Calculated properties

trigonal Cd2ZnS3 (space group P3m1), (11-20) slab, 4.1 Å film | HSE06+D3(BJ) | calculated band gap: 3.3 eV
Bi6SeS2Te6, sheet | PBEsol | electron affinity: 4.6 eV
r-BN (space group R3m), sheet, 2 layers | LDA | cleavage energy: 0.2 J/m²
trigonal SiSSe (space group P3m1), sheet, 2 layers | r²SCAN+rVV10 (remark: doubtful) | electron affinity: 5.5 eV
orthorhombic TiTaSi4 (space group Amm2), neutral titanium vacancy defect (VTi), 30-atom cell | r2SCAN | density of states within about 0.4 eV of the Fermi level: 0.291 states/eV per atom
tetragonal Hf4TiN5 (space group I4/mmm), (110) slab, 8.9 Å film | PET-MAD-S 1.6 (machine-learned potential) | surface energy: 1.4 J/m²
trigonal Pb2Ge5Si5 (space group P3m1), neutral interstitial hydrogen (H_i), 36-atom cell, from the pure elements | r2SCAN | defect formation energy: 1.1 eV
monoclinic W2Mo2Te5SSe2 (space group Cm), phosphorus-for-tellurium substitution (PTe) (site 4 of 5), 1 in 10 | SevenNet-l3i5 (machine-learned potential) (remark: doubtful: it includes the strain energy of another functional's geometry) | substitution energy: -0.3 eV
trigonal HfZrNbN3 (space group P3m1), (11-20) slab, 4.8 Å film | r2SCAN | surface energy: 2.7 J/m²
tetragonal zirconia (space group P42/nmc), (101) slab, 11.8 Å film | PBE | electron affinity: 3.1 eV [measured: ZrO2 (phase not stated): electron affinity = 2.5 eV]
Al2Cu, (110) film, about 8 Å thick, with Ru for the outermost Al | PBEsol (remark: doubtful) | density of states within about 0.2 eV of the Fermi level: 0.972 states/eV per atom
tetragonal K4IBr2Cl (space group I4/mmm) | PET-OMat-S (machine-learned potential) (remark: doubtful: the cell and its end members may not have kept one structure) | energy of mixing from K4Br3Cl and K4I3Cl in the Im-3m structure: 9.888 meV/atom
monoclinic In3GaP2As2 (space group Pm) | PBEsol | density: 5.139 g/cm³ | mean distance to the nearest neighbour: 2.488 Å | lattice constant a: 6.797 Å | lattice constant b: 4.131 Å | lattice constant c: 7.203 Å | β of the conventional cell: 90.12 °
monoclinic Hf2ZrSSe5 (space group Cm) | optB88-vdW (remark: doubtful: it includes the strain energy of another functional's geometry) | energy of formation: -1.5 eV per atom
orthorhombic PdPtSi2 (space group Pmn21), (100) slab, 7.2 Å film | MACE-MPA-0 (machine-learned potential) | surface energy: 1.4 J/m²
SrCaGe (space group Pnma), (001) surface, 9.2 Å film | PBE | mean distance to the nearest neighbour: 3.063 Å | distance between the film's outermost nuclei: 7.737 Å | shortest distance between two atoms: 2.990 Å
tetragonal Ta2VC3 (space group I4/mmm), (110) slab, 4.4 Å film | LDA | work function: 3.7 eV
rhombohedral WMo3 (space group R-3m), (0001) slab, 4.6 Å film | LDA (remark: doubtful) | density of states within about 0.2 eV of the Fermi level: 0.711 states/eV per atom
orthorhombic TaWCN (space group Pmm2), phosphorus-for-carbon substitution (PC), 1 in 8 | PBEsol | lattice constant a: 2.869 Å | lattice constant b: 2.945 Å | lattice constant c: 5.099 Å | mean distance from the doped site to its 6 nearest neighbours: 2.322 Å | change in volume per atom: 2.524 %
tetragonal KMgSb (space group P4/nmm), (100) slab, 19.4 Å film | r²SCAN+rVV10 | ionization potential: 3.8 eV
Hf4C3N (space group Pm-3m) | PBE | volume: 12 Å³ per atom
cubic cobalt (space group Fm-3m) | PBEsol | volume: 10 Å³ per atom [measured: volume = 11.17 Å³/atom (diffraction)]
LiGaO2 (space group Pna21) | PBEsol | energy of formation: -2.1 eV per atom
orthorhombic ScAl2N3 (space group Cmc21) | PBEsol | density: 3.395 g/cm³ | mean distance to the nearest neighbour: 1.923 Å | lattice constant a: 9.839 Å | lattice constant b: 5.660 Å | lattice constant c: 4.952 Å | mean distance from Al to its 4 nearest neighbours: 1.895 Å
Cd3MgZn2O6 (space group P31m), (10-10) surface, 15.2 Å film | HSE06@PBE | electron affinity: 4.8 eV
tetragonal In5As4Sb (space group I-4m2) | PBEsol | shear modulus (Hill average): 24.47 GPa | Young's modulus (Hill average): 63.54 GPa | elastic constant C11: 90.64 GPa | elastic constant C12: 25.71 GPa | elastic constant C13: 41.65 GPa | elastic constant C33: 73.14 GPa
orthorhombic AlGa3Sb3Bi (space group Pmm2) | PBE+D3(BJ) (remark: doubtful: it includes the strain energy of another functional's geometry) | energy of formation: -0.1 eV per atom
tetragonal WMoN (space group I41md), (110) slab, 4.5 Å film | r2SCAN (remark: doubtful: it includes the strain energy of another functional's geometry) | surface energy: 2.9 J/m²
MnP-type platinum monogermanide, (010) slab, 5.6 Å film | PBE | density of states within about 0.4 eV of the Fermi level: 0.492 states/eV per atom
CdZn6O7 (space group C2/m), N substituting for O (site 1 of 4), 7.14% N | PBE0+D4 (remark: doubtful: the k-mesh, or the interpolation on it, may be too coarse) | calculated widest gap near the Fermi level: 1.272 eV | calculated gap between filled and empty levels: 1.272 eV | net spin moment of the cell: 1 μB | largest spin moment on one atom: 0.502 μB
rock-salt lead telluride, antimony-for-lead substitution (SbPb), 25% Sb | LDA (remark: doubtful) | net spin moment of the cell: 0.001 μB | largest spin moment on one atom: 0.000 μB
hexagonal Cs6CuAgO2 (space group P-6m2) | WC (remark: doubtful: it includes the strain energy of another functional's geometry) | energy of mixing from Cs3AgO and Cs3CuO in the P63/mmc structure: 0.234 meV/atom